{"formula": "LaRh2Si2", "sg": "I4/mmm", "case": "on the lattice of URh2Si2", "xc": "PBEsol", "average DOS within approximately ±0.4 eV of the Fermi level [states/eV per atom]": 0.490, "largest normal-mode wavenumber at the simulation cell's Brillouin-zone center [cm-1]": 426.7}
{"formula": "CuIrO4", "sg": "Cmmm, no. 65", "xc": "MACE-MPA-0 (machine-learned potential)", "atomic volume [Å³ per atom]": 10.9}
{"formula": "NaBrF2", "sg": "R-3m, no. 166", "xc": "SOGGA", "orientationally averaged effective hole mass (harmonic average) [mₑ]": 1.294}
{"formula": "Ga4PAsSb2", "sg": "Amm2, no. 38", "case": "at 0.5 GPa", "xc": "HSE06", "strong-absorption edge at α = 10 × 10⁴ cm⁻¹ [eV]": 2.167, "reflectance R at λ = 589 nm [%]": 35.07, "index of refraction at 589 nm": 3.861, "extinction coefficient at 589 nm": 0.394, "index of refraction at 193 nm": 1.420, "extinction coefficient at 193 nm": 2.716}
{"formula": "Al2NaS3I", "sg": "Cm, no. 8", "xc": "r2SCAN", "atomic volume [Å³ per atom]": 26.6}
{"formula": "PS3F", "sg": "Pc", "case": "+3.6% biaxial strain in the (100) plane", "xc": "rev-vdW-DF2", "atomic volume [Å³ per atom]": 23.6}
{"formula": "Ga10Ni2NbTaTi2", "sg": "I4/mmm, no. 139", "xc": "SevenNet-l3i5 (machine-learned potential)", "formation energy [eV per atom]": -0.25}
{"formula": "C14H14Cl2N2OZn", "sg": "P-1", "case": "at 1 GPa", "xc": "r2SCAN+D3(BJ)", "atomic volume [Å³ per atom]": 9.9, "expt.": "C14H14Cl2N2OZn (P-1) at ambient pressure: volume = 11.29 Å³/atom (293 K, diffraction)"}
{"formula": "FeCaSrGeO6", "sg": "F-43m, no. 216", "case": "on the lattice of SrCaFeSnO6", "xc": "LDA+U", "average DOS within approximately ±0.2 eV of the Fermi level [states/eV per atom]": 0.542, "spin polarization ratio near the Fermi energy [%]": 15.87, "largest local magnetic moment (spin contribution) [μ_B]": 4.033}
{"formula": "SrWNiAs2", "sg": "I-4m2", "xc": "PBEsol", "formation energy [eV per atom]": -0.43}
{"formula": "Cu5Ag2", "sg": "C2/c, no. 15", "xc": "vdW-DF2", "calculated electronic band gap [eV]": 0.00}
{"formula": "AlNiPdZr", "sg": "P-6m2, no. 187", "xc": "HSE06", "calculated electronic band gap [eV]": 0.00}
{"formula": "Al7P6Sb", "sg": "Cm", "case": "+0.75% uniaxial strain along [010]", "xc": "r2SCAN", "orientationally averaged effective hole mass (harmonic average) [mₑ]": 0.366, "strain energy Es [meV per atom]": 0.472, "uniaxial stress (+ tensile, − compressive) [GPa]": 0.944}
{"formula": "MgNbCu2", "sg": "Fm-3m", "xc": "HSE06", "C44 [GPa]": 86.88, "Poisson's ratio (Hill)": 0.294, "polycrystalline longitudinal sound velocity [km s⁻¹]": 5.502, "polycrystalline shear wave velocity [km s⁻¹]": 2.970, "θD^el [K]": 400.9}
{"formula": "TlAuRb2F6", "sg": "Fm-3m, no. 225", "xc": "HSE06", "calculated electronic band gap [eV]": 0.39}
{"formula": "B2Al3N4P", "sg": "I-4m2, no. 119", "xc": "PET-OMAD-S (machine-learned potential)", "softest optical mode frequency at q = 0 (negative if unstable) [cm-1]": 183.6}
{"formula": "SnHgAs2", "sg": "Pmn21, no. 31", "xc": "SevenNet-0 (machine-learned potential)", "relative energy vs. I-42d ordering [meV per atom]": 14.77}
{"formula": "NiBa2P2", "sg": "I4/mmm, no. 139", "case": "at 3 GPa", "xc": "PBEsol", "remark": "doubtful: the average over energy may be far from the value at the Fermi level itself, and can even change the other way", "average DOS within approximately ±0.2 eV of the Fermi level [states/eV per atom]": 0.917}
{"formula": "BeCd5S4Te2", "sg": "P3m1", "xc": "r2SCAN", "atomic volume [Å³ per atom]": 26.5}
{"formula": "ZnKRbS", "sg": "F-43m, no. 216", "xc": "AM05+U", "softest optical mode frequency at q = 0 (negative if unstable) [cm-1]": 55.29}
{"formula": "Al2InScCu4S4Se4", "sg": "C2, no. 5", "case": "-1% biaxial strain in the (100) plane", "xc": "r2SCAN", "orientationally averaged effective hole mass (harmonic average) [mₑ]": 0.634, "strain energy Es [meV per atom]": 1.598, "mean in-plane stress (negative in compression) [GPa]": -1.130}
{"formula": "ZrHf2SiO8", "sg": "Cmm2, no. 35", "xc": "MACE-MPA-0 (machine-learned potential)", "formation energy [eV per atom]": -3.32}
{"formula": "ZnCu2O4", "sg": "I41/a, no. 88", "case": "-1.2% biaxial strain in the (001) plane", "xc": "r2SCAN", "remark": "doubtful", "conduction-band effective mass [mₑ]": 8.28}
{"formula": "ScRbS2", "sg": "P63/mmc, no. 194", "case": "on the lattice of CsScS2", "xc": "PBEsol", "orientationally averaged effective hole mass (harmonic average) [mₑ]": 0.558}
{"formula": "SnCdCu2SeTe3", "sg": "Cm, no. 8", "xc": "MACE-MPA-0 (machine-learned potential)", "atomic volume [Å³ per atom]": 29.7}
{"formula": "Al2Mo5", "sg": "R-3m, no. 166", "xc": "SevenNet-0 (machine-learned potential)", "remark": "without LO-TO splitting", "top zone-centre optical mode [cm-1]": 281}
{"formula": "VPbS3", "sg": "Cmc21, no. 36", "case": "spins alternating (001) planes", "xc": "PBEsol+SOC", "net magnetic moment μ [μB/atom]": 0.00}
{"formula": "W2LaSi2C", "sg": "P4/mmm, no. 123", "xc": "MACE-MPA-0 (machine-learned potential)", "bulk modulus K [GPa]": 186}
{"formula": "Co2VSi3", "sg": "R3m, no. 160", "case": "+0.5% uniaxial strain along [0001]", "xc": "r2SCAN", "cell length a [Å]": 3.738, "c-axis lattice parameter [Å]": 19.16, "density [g/cm^3]": 5.438, "average nearest-neighbor distance ⟨dNN⟩ [Å]": 2.307, "minimum distance from Si to its nearest neighbors [Å]": 2.308, "longest Si bond length in the first coordination shell [Å]": 2.742}
{"formula": "Ga2ZnGeO6", "sg": "P-3m1, no. 164", "xc": "SevenNet-l3i5+D3(BJ) (machine-learned potential)", "atomic volume [Å³ per atom]": 11.4}
{"formula": "PtIr", "sg": "I41/amd, no. 141", "xc": "SevenNet-0 (machine-learned potential)", "atomic volume [Å³ per atom]": 15.2}
{"formula": "ZnPd3Sr2Ge4", "sg": "P-4m2, no. 115", "xc": "HSE06", "average DOS within approximately ±0.2 eV of the Fermi level [states/eV per atom]": 0.361}